[DFT (LDA)] Cs2SnGeF2Br4 [Pm]: V/N = 27.6 A^3/atom
[r2SCAN+D3(BJ)-ATM] YTiN2 [R-3m]: V/N = 11.6 A^3/atom
[DFT-PBEsol] BaPtPb3 [I4mm]: V/N = 29.2 A^3/atom
[DFT-PBEsol] HfGa2 [Cmcm]: V/N = 17.4 A^3/atom; vs expt.: HfGa2 (I41/amd): volume 17.36 Å³/atom (diffraction)
[SCAN] Fe2AlSi [P4/mmm]: V/N = 10.6 A^3/atom
[BEEF-vdW] LuWO4 [P2/c], at 15 GPa: V/N = 11.3 A^3/atom
[PET-OMat-S (machine-learned potential)] Nb3C [Cmcm]: V/N = 14.7 A^3/atom
[DFT-PBEsol] In3Ga2PAs4 [Imm2]: V/N = 25.3 A^3/atom
[DFT (LDA)] FeNbF6 [Fm-3m]: V/N = 15.3 A^3/atom; vs expt.: FeNbF6 (R-3): volume 14.85 Å³/atom (diffraction)
[DFT (r2SCAN)] GaAl2N3 [Imm2], -2% biaxial strain in the (001) plane: V/N = 10.5 A^3/atom
[HSE12] Al5As2Sb3 [R-3m]: V/N = 21.0 A^3/atom
[HISS] CaPtSiGe2 [I4mm], +2.4% biaxial strain in the (110) plane: V/N = 19.2 A^3/atom
[DFT-PBEsol] Ir4Cu [I4/m]: V/N = 13.6 A^3/atom
[TM] YSbO2F2 [P-4m2]: V/N = 13.5 A^3/atom
[DFT (LDA)] MoS2 [P42/mnm]: V/N = 17.7 A^3/atom; vs expt.: MoS2 (R3m): volume 17.61 Å³/atom (diffraction)
[PET-MAD-S 1.6 (machine-learned potential)] Ra2ZnF6 [P-3m1]: V/N = 16.1 A^3/atom
[DFT (LDA)] Al2PN [P-4m2]: V/N = 14.4 A^3/atom
[DFT-PBEsol] CsRbHgTe [F-43m]: V/N = 40.5 A^3/atom
[DFT-PBEsol] Ge3Si [P3m1], +1% biaxial strain in the (0001) plane: V/N = 22.4 A^3/atom
[SevenNet-0 (machine-learned potential)] InAlP2 [P-4m2], at 0.5 GPa: V/N = 23.2 A^3/atom
[MACE-MPA-0+D3(BJ) (machine-learned potential)] fluorite-type SrCl2 [Fm-3m]: V/N = 28.1 A^3/atom; vs expt.: volume 28.30 Å³/atom (diffraction)
[DFT-PBEsol] WGa2 [Cmcm]: V/N = 14.9 A^3/atom
[optPBE-vdW] Ti3NiN [Cmcm]: V/N = 12.9 A^3/atom
[DFT (r2SCAN)] TiRhAs [F-43m]: V/N = 16.8 A^3/atom; vs expt.: TiRhAs (Pnma): volume 14.88 Å³/atom (diffraction)
[DFT (r2SCAN)] Zn4GaSi [Pmmm]: V/N = 15.0 A^3/atom
[DFT (r2SCAN)] Sn2Ge4Si3C3 [P1]: V/N = 18.1 A^3/atom
[DFT-PBEsol] SrC2-I, -4.5% biaxial strain in the (001) plane: V/N = 16.9 A^3/atom; vs expt.: unstrained SrC2 (I4/mmm): volume 19.09 Å³/atom (diffraction)
[DFT (r2SCAN)] RaAgSF [P4/nmm]: V/N = 22.4 A^3/atom
[HSEsol] Ag2ZnSnS3Se [P1]: V/N = 23.1 A^3/atom
[PET-MAD-S 1.6 (machine-learned potential)] Mg4ZnO5 [I4/m]: V/N = 9.3 A^3/atom
[HISS] ScHfN2 [P63/mmc]: V/N = 11.4 A^3/atom
[DFT (r2SCAN)] TaNb2WP4 [Pmm2]: V/N = 15.5 A^3/atom